{"formula": "Bi4O7 (bismuth oxide)", "sg": "P-1", "case": "+3% biaxial strain in the (100) plane", "xc": "DD-r²SCANH", "calculated band-gap energy [eV]": 2.67, "experimental value": "unstrained Bi4O7 (P-1): band gap = 1.89 eV (optical gap quoted from earlier work)"}
{"formula": "K2ScF5 (potassium scandium fluoride)", "sg": "P4/mmm", "xc": "PBEsol", "remark": "without LO-TO splitting", "highest optical phonon frequency at Γ [cm^-1]": 544}
{"formula": "Ta2Nb2CN", "sg": "P3m1", "xc": "r2SCAN", "ρph(300 K) in the ab plane [μΩ·cm]": 22.50, "e-ph resistivity at 300 K (I ∥ c) [μΩ·cm]": 16.35, "electron-phonon coupling constant λ": 0.505, "mean free path le of conduction electrons at 300 K [nm]": 6.306}
{"formula": "In2Al5P3As4", "sg": "R3m", "case": "-4.5% uniaxial strain along [0001], other dimensions held", "xc": "PBEsol", "static relative permittivity": 11.7}